Simulation summary

Formula; Symmetry; Theory; Atomic volume [A^3/atom]; observed
L21 InCu2Lu; -; PBE; 17.7; volume = 17.24 Å³/atom (diffraction)
rhombohedral LaBiO3; R3c, no. 161; PBE; 17.6; -
monoclinic HgCd2Mg2Se5; C2, no. 5; r²SCAN+D3(BJ)-ATM; 27.5; -
cubic Al2RhOs; Fm-3m, no. 225; PBEsol; 13.2; -
tetragonal MnS; I4/mmm, no. 139; PET-OMat-S (machine-learned potential); 15.4; MnS (F-43m): volume = 21.95 Å³/atom (diffraction)
BaAg2S2; P-3m1; MACE-MPA-0 (machine-learned potential); 24.8; volume = 23.97 Å³/atom (diffraction)
L12 Pt3Ag; Pm-3m, no. 221; PBE; 15.9; volume = 14.83 Å³/atom (diffraction)
willemite-II Si3N4; I-43d; LDA; 9.4; Si3N4 (P63/m): volume = 10.39 Å³/atom (150 K, diffraction)
PtCu3; Pm-3m; MEAM (force field); 12.7; -
tetragonal InTlSe2; I4/mcm, no. 140; r²SCAN; 28.9; volume = 27.77 Å³/atom (diffraction)
α-V2O5; Pmmn; SevenNet-0+D3(BJ) (machine-learned potential); 13.2; volume = 12.80 Å³/atom (292 K, diffraction)
rhombohedral BiSbTe3; R3m, no. 160; PBE+rVV10L; 33.7; -